When Mn₅S₂Te₃ in R3m is calculated with PET-OMat-S (machine-learned potential) (remark: not the ground state; without LO-TO splitting), the highest phonon wavenumber at q = 0 (without LO–TO splitting) is 285 1/cm.
We ran PET-MAD-S 1.6 (machine-learned potential) on Si₂CGe in P3m1 and found that its heat of formation is 0.32 eV/atom.
We ran MS-B86bl on MgHg₄S₅ in I4̄m2 and found that its computed min. direct gap is 0.286 eV.
When CsK₂BiF₆ in R3 is calculated with PET-MAD-S 1.6 (machine-learned potential) (remark: without LO-TO splitting), the highest phonon wavenumber at q = 0 (without LO–TO splitting) is 415 1/cm.
We ran DFT (LDA) on Mg4Mn4Si3Ge in I4mm (remark: not the ground state) and found that its magnetization M is 0.50 μB/atom.
We ran DFT (r2SCAN) on B19 MoRh in Pmma and found that its frequency of the lowest Γ-point optical mode (negative values denote imaginary frequencies) is 49.82 1/cm.
When Mg₅STe₄ in R3m is calculated with DFT (r2SCAN), the heat of formation is -1.14 eV/atom.
We ran N12 on AlB₂P₂As in Imm2 (remark: doubtful) and found that its CBM effective mass is 0.32 m0.
We ran hybrid DFT (HSE06) on Co₃CuAl₄ in P4/mmm and found that its frequency of the lowest Γ-point optical mode (negative values denote imaginary frequencies) is 116.6 1/cm.
When AlW₂C₂ in Immm is calculated with SevenNet-l3i5 (machine-learned potential) (remark: doubtful: it relaxed to a cell whose proportions differ from the given one's by over 8%), the bulk modulus B is 246 GPa.
When NaYIn2Br6 in R3 is calculated with SevenNet-0 (machine-learned potential) (remark: without LO-TO splitting), the highest phonon wavenumber at q = 0 (without LO–TO splitting) is 158 1/cm.
We ran RS-DDH on Rb₂ZrCl₄Br₂ in I4/mmm and found that its computed electronic band gap is 5.71 eV. Measurements on Rb2ZrCl4Br2 (alloy, Fm-3m) find an optical gap of 3.78 eV (optical band gap).
We ran SevenNet-0 (machine-learned potential) on Sc₃VRu₄ in P4/mmm (remark: without LO-TO splitting) and found that its highest phonon wavenumber at q = 0 (without LO–TO splitting) is 313 1/cm.
When Ag₂InGaSe₂Te₂ in C2 (+3% equibiaxial strain in (001)) is calculated with hybrid DFT (HSE06), the frequency of the lowest Γ-point optical mode (negative values denote imaginary frequencies) is 20.01 1/cm.
We ran DFT (r2SCAN) on In₂AlBi₃ in Cm and found that its heat of formation is 0.09 eV/atom.
We ran DFT (PBEsol) on BaGeAs₂O₈ in C2/m (remark: without LO-TO splitting) and found that its highest phonon wavenumber at q = 0 (without LO–TO splitting) is 896 1/cm.
We ran hybrid DFT (HSE06) on Mg₄Ga₄PN₃ in I4mm and found that its volume per atom is 14.5 Å^3/atom.
We ran PBEsol+DMFT on 2H-VTe₂ in P6₃/mmc and found that its largest long-lived d-shell local moment in the paramagnetic state is 0.813 Bohr magnetons, its largest unscreened (instantaneous) d-shell local moment is 2.033 Bohr magnetons and its quasiparticle mass enhancement 1/Z is 1.792.
When WPt₅ in P2/m is calculated with DFT (PBEsol), the density of states within about 0.4 eV of the Fermi energy is 0.882 states/eV per atom.
We ran r2SCAN+SOC on TiVCo₂Sb₂ in P4̄m2 and found that its density of states within about 0.2 eV of the Fermi energy is 0.428 states/eV per atom, its largest single-site spin moment (m_max) is 1.626 Bohr magnetons and its magnitude of the largest atomic orbital magnetic moment is 0.027 Bohr magnetons.
When Ta₄WNb in P4/mmm is calculated with DFT (PBEsol) (remark: without LO-TO splitting), the highest phonon wavenumber at q = 0 (without LO–TO splitting) is 202 1/cm.
When CsAgPo in P4/nmm (+3% equibiaxial strain in (001)) is calculated with DFT (r2SCAN) (remark: without LO-TO splitting), the highest phonon wavenumber at q = 0 (without LO–TO splitting) is 79 1/cm.
We ran DFT (PBEsol) on Rb₃K₃Hg₃Te₂Se in Imm2 (at 3 gigapascals) and found that its relative permittivity ε_r (electronic contribution, averaged over directions) is 7.388 and its direction-averaged n(0) is 2.718.
When B₂NP in P4̄m2 is calculated with GW (G0W0 from PBE), the computed electronic band gap is 1.26 eV.
We ran DFT (PBEsol) on BaAlGaSe4 in Ama2 (-1.5% uniaxial strain along [001]) and found that its volume per atom is 27.8 Å^3/atom.
We ran rVV10 on Zr₄S₅Se₃ in Pm and found that its a is 6.485 Å, its unit cell dimension b is 3.748 Å, its lattice constant c is 12.00 Å, its volumetric mass density is 4.339 g cm⁻³, its nearest-neighbor distance averaged over all atoms is 2.613 Å and its interaxial angle β in the conventional cell is 90.35 deg.
When Ti₃C₂N in I4/mmm is calculated with r2SCAN-L, the computed electronic band gap is 0.00 eV.
When Zr₆ScGa₂P₃ in C2/m is calculated with BEEF-vdW, the density of states within about 0.4 eV of the Fermi energy is 0.816 states/eV per atom.
When HgInPTe in R3m (on the lattice of HgInPSe) is calculated with DFT (r2SCAN), the nearest-neighbor distance averaged over all atoms is 2.527 Å and the average of the 4 shortest interatomic distances from the Te site is 2.748 Å.
We ran DFT (r2SCAN) on AgCuGa₂O₄ in P6̄m2 (-1.2% equibiaxial strain in (0001)) (remark: without LO-TO splitting) and found that its highest phonon wavenumber at q = 0 (without LO–TO splitting) is 747 1/cm.
When Sc3Pt2Mg in P4/mmm is calculated with hybrid DFT (HSE06), the heat of formation is -0.97 eV/atom.
We ran PET-MAD-S 1.6 (machine-learned potential) on La2CF2 in P-3m1 and found that its heat of formation is -2.59 eV/atom.